DFT results

BiCl3 (P6_3); r²SCAN+rVV10; volume 26 Å^3/atom; vs expt.: BiCl3 (Pna21): volume = 27.58 Å³/atom (diffraction)
Zr2SiO6 (C2/c); PBE; volume 12 Å^3/atom
Ba2AuO3Br (Cmcm); r2SCAN; volume 23 Å^3/atom
LiVWCl6 (R3); r²SCAN+U; volume 21 Å^3/atom
Sc3FeAl3Si2 (P-62m), no spin; r2SCAN; volume 17 Å^3/atom
CsTlTiO3 (P2_1); HSEsol; volume 20 Å^3/atom
Co4Pt (Pnma); PBE; volume 12 Å^3/atom
YRh6SnB2 (Fm-3m); r2SCAN; volume 14 Å^3/atom
Ti3Co5Al3 (Imm2); PBE; volume 13 Å^3/atom
A15 Zr3Pb; PBE; volume 23 Å^3/atom
Mn2TiO2F4 (P42nm); r²SCAN+U; volume 12 Å^3/atom
K5Ni2Sn7As6 (P3m1); r2SCAN; volume 28 Å^3/atom
YPt2Ge (P6_3/mmc); r²SCAN+rVV10; volume 18 Å^3/atom
Ra2GaPaO6 (Fm-3m); r2SCAN; volume 15 Å^3/atom
CsFe2OCl5 (C2/m); r²SCAN+U+rVV10; volume 30 Å^3/atom
ScTiRh2Ge2 (Pnma); r2SCAN; volume 16 Å^3/atom
CaYMn2O6 (Pmc2_1); r²SCAN+U; volume 11 Å^3/atom
Ca2Mn5O8 (I4/mmm); r²SCAN+U; volume 12 Å^3/atom
ZrMnSn (P-62m); r2SCAN; volume 20 Å^3/atom
Ti2Te3 (P-3m1); r²SCAN+rVV10; volume 27 Å^3/atom
Ba2FeReO6 (P-6m2); r2SCAN; volume 14 Å^3/atom
LaHfSbO6 (P312); r2SCAN; volume 14 Å^3/atom
LaPtSn (P6_3/mmc); PBE; volume 25 Å^3/atom; vs expt.: LaPtSn (Pnma): volume = 23.63 Å³/atom (diffraction)
TaSCl (R3m); PBE; volume 22 Å^3/atom
BaBiTeS2 (P21/m); r²SCAN+rVV10; volume 30 Å^3/atom
CsH (Ibam); r2SCAN; volume 41 Å^3/atom; vs expt.: CsH (Fm-3m): volume = 32.40 Å³/atom (diffraction)
Cs3CuBr2F3 (P-1); r2SCAN; volume 31 Å^3/atom
hexagonal MnFeP (P-62m); PBE; volume 12 Å^3/atom
MgFe2Cu6Ge4 (P6/mmm); r2SCAN; volume 14 Å^3/atom
Li5Ni13O18 (I4_1/amd); r²SCAN+U; volume 9 Å^3/atom
Ba2HfMoO6 (P4/mmm); r²SCAN+U; volume 14 Å^3/atom
KCuAsO4 (I-4); HSE06; volume 15 Å^3/atom